WC gives In2Al3As4Sb (space group Imm2) (on the lattice of Ga2Al3As4Sb) a mean electron effective mass of 0.18 m_e.
GGA-PBEsol predicts that IrMnLaP2 (space group F222) has a density of 8.999 g/cm³, a mean distance to the nearest neighbour of 2.408 Å, a lattice constant a of 5.573 Å, a lattice constant b of 10.66 Å, a lattice constant c of 16.69 Å and a mean distance from the Ir site to its 4 nearest neighbours of 2.340 Å.
r²SCAN+D3(BJ) predicts that BiCdI (space group P21/m) has a mean electron effective mass of 0.19 m_e.
r²SCAN predicts that BiK5O5 (space group C2/m) has a density of 3.879 g/cm³, a mean distance to the nearest neighbour of 2.365 Å, a lattice constant a of 12.20 Å, a lattice constant b of 5.006 Å, a lattice constant c of 7.234 Å and a β of the conventional cell of 110.2 °.
SG4 gives Nb2Co2GeGa (space group Pmc21) a density of states within about 0.4 eV of the Fermi level of 0.721 states/eV per atom.
N12 gives AlPd6Sb (space group Amm2) a calculated band gap of 0.00 eV.
PET-OMat-S (machine-learned potential) gives ZrMnSc2O6 (space group R3) a lowest optical phonon at the zone centre (negative if imaginary) of 145.5 cm⁻¹.
r²SCAN gives a freestanding sheet of WTeO6 a mean distance to the nearest neighbour of 1.837 Å, a height between the outermost atoms of 6.466 Å, a lattice constant a of 3.741 Å, a lattice constant b of 3.751 Å and a mean distance from the Te site to its 5 nearest neighbours of 1.922 Å.
GGA-PBEsol gives rhombohedral LaGaO3 (space group R-3c) (at 1.5 GPa) a volume of 11.6 Å³/atom. Measurements on LaGaO3 (R-3c) at ambient pressure find a volume of 11.91 Å³/atom (diffraction).
r²SCAN predicts that NbMn4Co (space group F-43m) (remark: doubtful; without LO-TO splitting) has a highest zone-center phonon frequency of 436 cm-1.
PET-MAD-S 1.6 (machine-learned potential) gives Na2ScAsSe2S2 (space group P2/m) a volume of 21.8 Å³/atom.
GGA-PBEsol predicts that 33R-silicon carbide (biaxially strained by -2.4% in the (10-10) plane) (remark: doubtful: the result may have an error that comes from the set-up or the analysis) has a mean electron effective mass of 0.43 m_e. As measured, unstrained SiC (alpha, wurtzite, P63mc) has an electron mass of 0.6 m_e (300 K).
HSE predicts that Bi2SrO6 (space group P-31m) (at a pressure of 5 GPa) has a calculated smallest direct gap of 3.163 eV and a hole mass (harmonic mean over directions) of 4.052 m_e.
mBEEF gives vanadium dioxide (VO2) (space group Cmcm) a net magnetic moment of 0.33 μB/atom.
HLE16 predicts that Sc2CdS4 (space group R-3m) has a hole mass (harmonic mean over directions) of 1.293 m_e.
HSE predicts that gallium niobate (GaNbO4) (space group Cmmm) has a bulk modulus of 210 GPa.
HSE06+D3 predicts that C4Cl4S3 (space group P-1) (biaxially strained by +1.5% in the (001) plane) has a calculated smallest direct gap of 3.349 eV, an energy relative to the unstrained cell of 0.211 meV/atom and a mean in-plane stress, positive in tension of 0.190 GPa.
SCAN+rVV10 gives AgAu (space group R-3m) a formation energy of -0.07 eV/atom. Experiment gives Ag0.5Au0.5 (alloy, Fm-3m) a formation enthalpy of -0.95 kcal/mol (solid solution).
r²SCAN+D3(BJ)-ATM predicts that Sc4P3S (space group Cmmm) has a volume of 18.3 Å³/atom.
EAM (force field) gives Ti2PtPd (space group Pm) (remark: doubtful; without LO-TO splitting) a highest zone-center phonon frequency of 260 cm-1.
v2-sregTM predicts that technetium hexafluoride (TcF6) (space group R-3) has a density of states within about 0.2 eV of the Fermi level of 1.716 states/eV per atom.
rVV10 predicts that BiLuSi2O7 (space group C2) (remark: doubtful) has a mean electron effective mass of 2.01 m_e.
GGA-PBEsol predicts that CrNa6S4 (space group P63mc) has a net magnetic moment of 0.36 μB/atom.
r²SCAN gives Pd7Fe (space group Fm-3m) a lowest optical phonon at the zone centre (negative if imaginary) of 58.84 cm⁻¹.